Computed values

* Sr2IrBiO6 (space group P-1), on the lattice of Ba2IrBiO6: r2SCAN meta-GGA (remark: doubtful) density of electronic states g(E) within roughly 0.2 eV on either side of the Fermi level 0.397 states/eV per atom, degree of spin polarisation around E_F -99.71 %, highest spin magnetic moment among all atomic sites 0.986 Bohr magnetons
* orthorhombic MgPt5 (space group Cmmm): HSE06 hybrid DFT mean atomic volume 15.1 Å3/atom
* orthorhombic W3Nb (space group Ama2): HISS+SOC theoretical band gap 0.00 eV
* trigonal Cd2HgZn3S6 (space group P3m1), -1% biaxial strain in the (10-10) plane: r2SCAN meta-GGA lattice parameter c 19.55 Å, mass density 5.066 g/cc, average nearest-neighbour interatomic distance 2.387 Å, shortest Zn nearest-neighbour distance 2.306 Å, maximum distance from Zn to its first-shell neighbors 2.401 Å, out-of-plane strain normal to (10-10) 1.044 %
* rhombohedral V2CGe (space group R3m): GGA-PBEsol lowest zone-centre optic mode frequency (negative when imaginary) 146.8 cm⁻¹, e-ph resistivity at 300 K (I ∥ ab) 17.70 uOhm cm, phonon-induced electrical resistivity in the c direction at 300 K 33.12 uOhm cm, total EPC strength λ 0.400, conduction-electron mean free path at 300 K 6.080 nm; vs lab value: V2CGe (P63/mmc): resistivity 21 μΩ cm (295 K)
* tetragonal YScRuAg (space group P4mm): PET-MAD-S 1.6 (machine-learned potential) lowest zone-centre optic mode frequency (negative when imaginary) 93.16 cm⁻¹
* cubic Rb2LiScF6 (space group Fm-3m): evGW0@PBEsol theoretical direct band gap 11.51 eV
* cubic NbRu2Ga (space group Fm-3m), on the lattice of VRu2Ga: GGA-PBEsol (remark: without LO-TO splitting) highest phonon wavenumber at q = 0 (without LO–TO splitting) 278 cm⁻¹
* Rb3NaAuICl2 (space group Pm), +1.5% shear strain between [100] and [010]: DSH+SOC theoretical band gap 4.60 eV
* YBaCuFeO5 (space group P4mm): HSE06 hybrid DFT (remark: not the ground state) mean atomic volume 12.9 Å3/atom
* tetragonal ordered PtIn0.5Ga0.5 (space group P4/mmm): HSE06 hybrid DFT (remark: doubtful) average electron speed at the Fermi level 8.656 10⁵ m/s
* trigonal ordered In0.125Ga0.875Se0.75S0.25 (space group P3m1), at 0.5 GPa: rVV10 mean atomic volume 25.0 Å3/atom